Ag2In [Pnma], (001) surface, 13.2 Å film by PBEsol -> specific surface energy 0.95 J/m²
Cu5GaAl2 [I4/mmm], (100) surface, 4.2 Å film by HSE06 (remark: doubtful: it includes the strain energy of another functional's geometry) -> specific surface energy 1.07 J/m²
monoclinic Cd2ZnSeTe2 (010) [Cm], 6.6 Å slab by HSE03 -> EA 3.58 eV
monoclinic HfVO4 [C2/m], N atom occupying an O lattice site (site 1 of 4), 1/24 substitution by vdW-DF2 -> total spin magnetic moment of the cell 5 Bohr magnetons, max. atomic spin moment ms 0.942 Bohr magnetons
Ta8Au [I4/mmm], (001) surface, 3.4 Å film by PBEsol -> electron work function 3.98 eV
orthorhombic Mg3ZnSn2O8 [Imm2] by AM05 -> calculated largest eigenvalue gap in the neighborhood of the Fermi level 2.483 eV, calculated energy gap between occupied and unoccupied states 2.483 eV
tetragonal Sc2ZrPd [P4/mmm] by PBEsol+DMFT -> largest persistent d-electron local moment in the paramagnet 0.000 Bohr magnetons, largest equal-time local magnetic moment of any d shell 0.741 Bohr magnetons, quasiparticle mass enhancement factor m*/mb 1.001
rhombohedral Sc4Au3In (11-20) [R-3m], 4.8 Å slab by PBEsol -> specific surface energy 1.21 J/m²
tetragonal CoPtCu2 [I4/mmm] by r²SCAN -> E_form -0.03 eV per atom
Hf5VRu4 [P4/mmm], (101) surface, 12.6 Å film by HSE06 (remark: not the ground state; doubtful) -> electron work function 3.73 eV
rhombohedral Al7P2AsSb4 [R3m], Si atom occupying a Sb lattice site (site 1 of 4), 1/16 substitution by PBEsol -> substitution energy E_sub 0.75 eV
rock-salt CrN [Fm-3m], Hf atom occupying a Cr lattice site, 12.5% Hf substitution by PBEsol (remark: not the ground state; doubtful) -> DOS within ~0.4 eV of EF 0.648 states/eV per atom, near-EF spin polarization 58.48 %, total spin magnetic moment of the cell 13.69 Bohr magnetons, max. atomic spin moment ms 2.463 Bohr magnetons
rhombohedral ScInN2 [R3m], S atom occupying a N lattice site (site 2 of 8), 1/24 substitution by AM05 -> calculated largest eigenvalue gap in the neighborhood of the Fermi level 0.702 eV, calculated energy gap between occupied and unoccupied states 0.000 eV
Rh4Cu [R-3m], (10-11) surface, 4.6 Å film by r²SCAN -> mean nearest-neighbor separation 2.503 angstrom, slab thickness d between the centres of the outermost atoms 3.968 angstrom, minimum distance between any two atoms 2.477 angstrom
trigonal Co2GaGe2 [P-3m1] by LDA -> lowest ω_opt(Γ) (< 0 if imaginary) 139.0 1/cm
monoclinic BaTiS4 [C2/c] by PET-MAD-S 1.6 (machine-learned potential) -> arithmetic mean of the Voigt and Reuss shear moduli 13.44 GPa, modulus of elasticity (Hill average) 35.63 GPa, isotropic Poisson ratio (VRH) 0.325, aggregate compressional wave velocity VP 4.089 km s⁻¹, transverse elastic wave velocity in the polycrystal 2.082 km s⁻¹, Debye temperature from elastic constants 228.8 K
tetragonal HfTiMoCu (110) [P4mm], 6.9 Å slab by r2SCAN+SOC -> specific surface energy 2.13 J/m²
cubic TaRhCo4 [F-43m], Mo atom occupying a Ta lattice site, 1/4 substitution by MACE-MPA-0 (machine-learned potential) -> substitution energy E_sub 1.15 eV
Rh3Cu4 [I4/mmm], (110) surface, 9.4 Å film by r2SCAN+SOC -> electron work function 4.93 eV
CdZnTe2 [I-42d] by r²SCAN -> bulk modulus K 45 GPa
tetragonal Cd2SPo (110) [I-42d], 4.4 Å slab by HSE06 -> mean nearest-neighbor separation 2.574 angstrom, slab thickness d between the centres of the outermost atoms 3.286 angstrom, minimum distance between any two atoms 2.476 angstrom
Ca2MnI6, sheet by HSE06 -> EA 2.77 eV
trigonal Au4Ga3Sn3 [P3m1] by v2-sregTM (remark: doubtful) -> DOS within ~0.4 eV of EF 0.356 states/eV per atom
tetragonal NiCuTe (001) [P4/nmm], 5.8 Å slab by PBEsol+DMFT -> largest persistent d-electron local moment in the paramagnet 0.156 Bohr magnetons, largest equal-time local magnetic moment of any d shell 0.949 Bohr magnetons, quasiparticle mass enhancement factor m*/mb 1.440
trigonal Sr2TeBr2 (11-20) [P-3m1], 7.1 Å slab by HSE06 -> calculated energy gap 3.07 eV
orthorhombic KLiCu2Br4 [I222] by PBEsol -> bulk modulus K 12 GPa
trigonal Bi2S3 [P31c] by BLYP+D3(BJ) -> calculated energy gap 0.56 eV [observed: Bi2S3 (orthorhombic, Pnma): band gap 1.3 eV]
monoclinic AgCdGaTeSe2 [Cc] by PET-OMat-S (machine-learned potential) -> E_form -0.43 eV per atom
tetragonal BaYBi [I4/mmm] by PBEsol -> volume 36.1 Å³ per atom
rhombohedral Ca3Rh8In [R3m], Pt atom occupying a Rh lattice site (site 2 of 4), 1/32 substitution by HSE06 -> DOS within ~0.4 eV of EF 0.593 states/eV per atom
rhombohedral PdNi2Si4 [R-3m] by PBEsol (remark: without LO-TO splitting) -> maximum zone-center phonon frequency (no LO-TO splitting) 389 1/cm
hexagonal Ru4Rh3 (0001) [P6_3/m], 8.5 Å slab by r²SCAN -> electron work function 5.11 eV